According to HSE03, aluminium niobate [P2/c] has a calculated band gap of 4.61 eV.
According to optPBE-vdW, CrRuFeGe [R3m] has a largest spin moment on one atom of 2.039 μB.
According to r²SCAN+rVV10, MnC2N2S2 [P-1] has a lattice constant a of 3.843 Å, a lattice constant b of 5.655 Å and a lattice constant c of 6.098 Å.
At the DFT-PBEsol level, ordered Cd2Se0.5S0.5Po [I-4] shows a volume of 31.4 Å³ per atom.
At the r²SCAN+SOC level, a Ge_Al center (site 2 of 3) in In3Al3P5Sb [P3m1] (on 1 of 12 sublattice sites) shows a density of states within about 0.4 eV of the Fermi level of 0.077 states/eV per atom.
In experiments on Ga2Te5 (I4/m), the smallest direct gap is 1.36 eV (film, optical absorption corrected for scattering). At the DFT-HSE06 level, a Cr_Ga center in digallium pentatelluride [I4/m] (on 1 of 8 sublattice sites) (remark: doubtful) shows a calculated widest gap near the Fermi level of 0.836 eV.
At the DFT-r2SCAN level, AgCdInS3 [Cm] shows a formation energy of -0.66 eV per atom.
According to vdW-DF-cx, ordered Al0.5In0.5N [Cmmm] has a bulk modulus of 143 GPa.
According to DFT-HSE06, Co4PdNi(110) [Amm2] (slab thickness = 5.4 Å) has a work function of 4.29 eV.
At the MS-PBEl level, Zr5TaGe4 [P4/m] (remark: doubtful: it includes the strain energy of another functional's geometry) shows a formation energy of -0.84 eV per atom.
According to DFT-r2SCAN, a thin film exposing the (100) face of CaRuCuSi2 (~8 Å thick, outermost Ca replaced by La) has a work function of 3.65 eV.
According to SevenNet-l3i5+D3(BJ) (machine-learned potential), ordered Mg0.25Cd0.5Zn0.25S(11-20) [R3m] (slab thickness = 4.0 Å) has a surface energy of 0.51 J/m².
At the DFT-r2SCAN level, a Ga_Fe center in epsilon-iron (on 1 of 36 sublattice sites) shows a lattice constant a of 2.539 Å, a lattice constant c of 4.387 Å and a change in volume per atom of 24.18 %.
At the PBEsol+DMFT level, ordered HfTa0.5Nb0.5O4 [Cmm2] shows a largest lasting moment of a d shell in the paramagnet of 1.612 μB and a largest instantaneous moment of a d shell of 1.979 μB.
At the r²SCAN-L level, In2GaAs3(110) [C222_1] (slab thickness = 17.0 Å) shows an electron affinity of 3.80 eV.
According to DFT-r2SCAN, a neutral Ag_Ga center (site 1 of 2) in Ag12Ga3Sn [P4/mmm] (pure-element reservoirs, 32-atom supercell) (remark: doubtful) has a formation energy of -0.24 eV.